DFT results

MnPd5S (space group P4/mmm) | r²SCAN | cell volume per atom 15.2 Å^3/atom
Lu4GeSe3 (space group I4/mmm) | r2SCAN+rVV10 | cell volume per atom 22.2 Å^3/atom
SrLa2WO7 (space group P21/c) | r2SCAN+rVV10 | cell volume per atom 14.6 Å^3/atom
Ca2AsO3N (space group Pnma) | r²SCAN | cell volume per atom 13.6 Å^3/atom
LiNbO3-type FeScO3 (space group R3c) | HSE06 | cell volume per atom 10.8 Å^3/atom
CuSn2As3 (space group Imm2), without spin polarization | r2SCAN+rVV10 | cell volume per atom 25.2 Å^3/atom
MgZnSi2P4 (space group I-4) | r²SCAN | cell volume per atom 19.9 Å^3/atom
MgPdCd (space group P63/mmc) | r²SCAN | cell volume per atom 17.4 Å^3/atom
BaPb7Zr4Ti4O24 (space group Fmm2) | r2SCANh | cell volume per atom 13.5 Å^3/atom
SrTiN2 (space group P4/nmm) | HSE06 | cell volume per atom 14.4 Å^3/atom
tetragonal double perovskite Sr2GaSbO6 | r²SCAN | cell volume per atom 12.2 Å^3/atom
LaSb3O9 (space group P21/m) | r²SCAN | cell volume per atom 12.9 Å^3/atom; vs lab value: volume 13.25 Å³/atom (293 K, diffraction)
pyrite-type MgSe2 | r²SCAN | cell volume per atom 22.5 Å^3/atom
AgBe8Sn3Si4As16 (space group I-4) | r²SCAN | cell volume per atom 20.4 Å^3/atom
Ag2GeTeO6 (space group R3) | HSE06 | cell volume per atom 13.0 Å^3/atom
Ti8C7 (space group Fm-3m) | r²SCAN | cell volume per atom 10.8 Å^3/atom